Calculated properties

SiGe5N8 [Pm] (+0.75% uniaxial strain along [001]) was studied in GGA-PBEsol, where its volume per atom equals 12.1 Å3/atom.
Within GGA-PBE, NbW [Cmmm] is found to have an enthalpy of formation of -0.05 eV per atom.
orthorhombic Ag5CoSn2 [No. 25] (at 2.5 GPa) was studied in GGA-PBE, where its density of states at the Fermi energy equals 0.564 states/eV per atom, its spin polarization ratio near the Fermi energy equals -52.21 % and its highest spin moment of any atom equals 1.218 μ_B.
hexagonal SbNbBi2I2 [No. 187] was studied in PBE+D3(BJ), where its volume per atom equals 28.4 Å3/atom.
Within GGA-PBEsol, monoclinic MnFe2Ni3 [No. 12] is found to have a magnetic moment of 1.28 μB/atom.
trigonal ordered In0.5Ga0.5N [No. 156] (+3% biaxial strain in the (11-20) plane) was studied in GGA-PBE, where its elastic strain energy equals 20.45 meV atom⁻¹ and its direction-averaged in-plane stress σ_ip (positive for tension) equals 7.782 GPa.
Y2ScGaN4 [Cm] was studied in GGA-PBEsol, where its volume per atom equals 12.6 Å3/atom.
Within GGA-PBE, monoclinic In2GaAlN4 [No. 6] (+1% biaxial strain in the (010) plane) is found to have a theoretical VBM–CBM gap of 0.68 eV.
Experiment gives NaPt2 (Fd-3m) a = 7.48 Å (C15 Cu2Mg type). C15 NaPt2 [No. 227] was studied in GGA-PBE, where its ρ_calc equals 12.61 g cm⁻³, its mean nearest-neighbour distance equals 2.834 Å, its lattice parameter a equals 7.579 Å and its average of the 16 shortest interatomic distances from the Na site equals 3.177 Å.
Within optB88-vdW, monoclinic GaAl2BN4 [No. 6] (remark: doubtful: it includes the strain energy of another functional's geometry) is found to have an enthalpy of formation of -1.17 eV per atom.
In the lab, unstrained GaN (P63mc) shows a volume of 11.52 Å³/atom (diffraction). cubic gallium(III) nitride (+0.75% uniaxial strain along [001]) was studied in GFN1-xTB (tight binding), where its volume per atom equals 12.9 Å3/atom.
Experiment gives unstrained Zr0.5Ti0.5O2 (zirconium titanate, Zr/Ti disordered, Pbcn) a highest zone-centre phonon of 790 cm⁻¹ (powder, Raman spectroscopy). tetragonal ordered Zr0.5Ti0.5O2 [No. 119] (+3% uniaxial strain along [001], other dimensions held) was studied in GGA-PBE (remark: without LO-TO splitting), where its ω_max(Γ) equals 617 1/cm.
Within GGA-PBE, L12 Pt3In [No. 221] is found to have a minimum optical phonon frequency ω_min at the Γ point (imaginary modes negative) of 96.48 1/cm.
Within GGA-PBE, hexagonal Li6PBi [No. 187] (+0.75% biaxial strain in the (0001) plane) is found to have a volume per atom of 18.3 Å3/atom.
Within rev-vdW-DF2, orthorhombic tungsten difluoride dioxide (WO2F2) [No. 26] (+2% biaxial strain in the (100) plane) (remark: doubtful) is found to have a conduction-band effective mass of 1.03 m_e.
Experiment gives MgO (Fm-3m) a volume of 9.35 Å³/atom (300 K, diffraction). Within rigid-ion Morse (force field), wurtzite MgO [P63mc] is found to have a volume per atom of 12.1 Å3/atom.